BaMnSb2 (I4/mmm) was studied in RPBE (remark: not the ground state; doubtful), where its density of states within about 0.2 eV of the Fermi level equals 0.745 states/eV per atom.

RuIr3O8 (C2/m) was studied in DFT-PBE, where its density of states within about 0.4 eV of the Fermi level equals 0.471 states/eV per atom.

rock-salt RbF was studied in DFT (r2SCAN), where its volume equals 22.1 Å³/atom. Experiment gives RbF (Fm-3m) a volume of 22.43 Å³/atom (diffraction).

Within DFT-PBE, Ti2Si3C5 (P3m1) (remark: doubtful) is found to have a hole mass (harmonic mean over directions) of 0.724 m_e.

GdOBr (P4/nmm) was studied in LAK, where its largest spin moment on one atom equals 6.703 μB.

Within DFT-PBEsol, Tl2CO3 (C2/m) is found to have a volume of 16.9 Å³/atom.

Within DFT-PBE, PdFe (P-3m1) is found to have a density of states within about 0.2 eV of the Fermi level of 0.975 states/eV per atom, a mean Fermi velocity of 3.059 10⁵ m/s, a spin polarisation near the Fermi level of -67.47 % and a largest spin moment on one atom of 2.854 μB. In experiments on PdFe (P4/mmm), the ordered moment is 3.01 μB (for Fe, extrapolated from room temperature to 0 K, by neutron diffraction).

Within PET-OMAD-S (machine-learned potential), Al2NP (P-4m2) (+2.4% (110) biaxial strain, out-of-plane dimension fixed) is found to have an energy relative to the unstrained cell of 13.86 meV/atom and a mean in-plane stress, positive in tension of 5.926 GPa.

CsCuCl2 (Cmcm) was studied in hybrid DFT (HSE06), where its calculated smallest direct gap equals 3.617 eV.

Ta5NbN6 (Cm) (under biaxial strain of +1% in the (010) plane) was studied in DFT-PBE, where its volume equals 11.7 Å³/atom.

Within LAK, Li3Al2Bi2 (C2/m) (at the lattice parameters of Li3Al2Sb2) is found to have a density of states within about 0.2 eV of the Fermi level of 0.234 states/eV per atom.

SnGeSi4N8 (Pm) was studied in DFT-PBE, where its mean electron effective mass equals 0.42 m_e.

Within PW91, TaAs2 (C2/m) (under biaxial strain of -0.8% in the (010) plane) is found to have an energy relative to the unstrained cell of 2.314 meV/atom and a mean in-plane stress, positive in tension of -2.511 GPa.

Within r²SCAN+D3(BJ), GeSnS3Se (P3m1) (under biaxial strain of -3% in the (0001) plane) is found to have a strain normal to the (0001) plane of 2.118 %.

Ru5Pt (P-6m2) was studied in PET-OMat-S (machine-learned potential), where its elastic constant C44 equals 110.1 GPa, its Poisson's ratio (Hill average) equals 0.288, its longitudinal speed of sound in a polycrystal equals 5.855 km/s, its transverse speed of sound in a polycrystal equals 3.197 km/s and its elastic Debye temperature equals 439.5 K.

Within r²SCAN+D3(BJ)-ATM, Zn3CdSnSiO8 (R3m) is found to have a formation energy of -1.82 eV/atom.

Within DFT-PBEsol, CaCoSi2O6 (C2/c) is found to have a lattice constant a of 9.871 Å, a lattice constant b of 8.840 Å, a lattice constant c of 5.187 Å, a density of 3.824 g/cm³, a mean distance to the nearest neighbour of 1.737 Å and a β of the conventional cell of 105.4 °. Experimentally, it has a = 9.806, b = 8.952, c = 5.245 Å (powder X-ray diffraction, on the paper's own axes).

Within DFT (r2SCAN), BaSrNb2O6 (P4/mmm) (at 20 GPa) is found to have a volume of 12.3 Å³/atom.

Ca2Au2Pb (P4/mbm) (-1% uniaxial strain parallel to [110]) was studied in DFT (r2SCAN), where its lattice constant a equals 7.994 Å, its lattice constant c equals 3.907 Å, its density equals 9.064 g/cm³, its mean distance to the nearest neighbour equals 2.954 Å, its shortest distance from Au to its first shell of neighbours equals 2.786 Å and its longest distance from Au to its first shell of neighbours equals 3.177 Å. When unstrained Ca2Au2Pb (P4/mbm) is measured, a = 8.038, c = 3.825 Å (293 K, diffraction).

Fe2RuPb (Fm-3m) was studied in DFT-PBEsol, where its net magnetic moment equals 1.45 μB/atom.

TaSiCSn (P3m1) was studied in DFT-PBE, where its density equals 8.646 g/cm³, its mean distance to the nearest neighbour equals 2.271 Å, its lattice constant a equals 3.095 Å, its lattice constant c equals 15.74 Å and its mean distance from the Ta site to its first shell of neighbours equals 2.995 Å.

Within DFT (r2SCAN), SmO (F-43m) (at a pressure of 12 GPa) is found to have a net magnetic moment of 3.00 μB/atom.

Within DFT-PBEsol, Al4P2AsSb (Pmm2) (at a pressure of 8 GPa) is found to have a lowest optical phonon at the zone centre (negative if imaginary) of 50.54 cm⁻¹.

NbBGe2 (R3m) was studied in DFT-PBEsol, where its volume equals 15.0 Å³/atom.

Within DFT (r2SCAN), HfNbNO3 (P21) (-1.5% (001) biaxial strain, out-of-plane dimension fixed) is found to have a hole mass (harmonic mean over directions) of 1.538 m_e, an energy relative to the unstrained cell of 9.971 meV/atom and a mean in-plane stress, positive in tension of -9.418 GPa.

Within DFT-PBEsol, MgZn3S3Te (P3m1) (+3% uniaxial strain along [11-20], other dimensions held) (remark: without LO-TO splitting) is found to have a highest zone-center phonon frequency of 350 cm-1.

Within DFT-PBEsol, ScNbO4 (P-4m2) (remark: without LO-TO splitting) is found to have a highest zone-center phonon frequency of 656 cm-1.

alpha-GaN (at the lattice parameters of AlN) was studied in DFT-PBE, where its lowest optical phonon at the zone centre (negative if imaginary) equals 130.3 cm⁻¹, its mean electronic relative permittivity equals 5.459, its long-wavelength refractive index (mean over directions) equals 2.336 and its birefringence (extraordinary less ordinary index) equals 0.019. Experimentally, unstrained GaN (hexagonal, P63mc) has a refractive index of 2.33 (at 1240 nm, at 1 eV). Experimentally, unstrained GaN (wurtzite, P63mc) has an electronic permittivity of 5.4.

Within MACE-MPA-0 (machine-learned potential), Na2NiAs2 (Cmcm) (remark: without LO-TO splitting) is found to have a highest zone-center phonon frequency of 297 cm-1.

PdPtSeTe (Pmm2) was studied in DFT (r2SCAN) (remark: doubtful), where its density of states within about 0.2 eV of the Fermi level equals 0.134 states/eV per atom.

Within DFT (LDA), MnTe2 (Pa-3) is found to have a net magnetic moment of 1.05 μB/atom.

Na3CuI4 (R-3m) (at 1.5 GPa) was studied in HSEsol, where its calculated smallest direct gap equals 3.413 eV.